According to PET-OMat-S (machine-learned potential), V$_{3}$TiC$_{2}$P$_{2}$ in P3m1 has an atomic volume of 11.5 Å^3/atom.
When RbCuC2 (P4/mmm) is measured, the volume is 24.47 Å³/atom (diffraction). According to PET-OMat-S (machine-learned potential), RbCuC2 in P4/mmm has an atomic volume of 25.6 Å^3/atom.
At the MACE-MPA-0 (machine-learned potential) level, Ag$_{2}$Cd$_{3}$Pd$_{4}$ in Immm shows an atomic volume of 17.4 Å^3/atom.
At the DFT-PBEsol level, Sc4FeCoSi2Ge2 in Cm shows an atomic volume of 16.1 Å^3/atom.
According to DFT-r2SCAN, TiRbKBrCl$_{5}$ in Imm2 has an atomic volume of 27.8 Å^3/atom.
According to MACE-MPA-0 (machine-learned potential), Ga$_{2}$ZnMn$_{5}$ in I4/mmm has an atomic volume of 13.2 Å^3/atom.
At the DFT-r2SCAN level, CsTlTeSe2 in C2/m shows an atomic volume of 37.2 Å^3/atom.
At the DFT (LDA) level, BaCaO2 in P4/mmm shows an atomic volume of 17.1 Å^3/atom.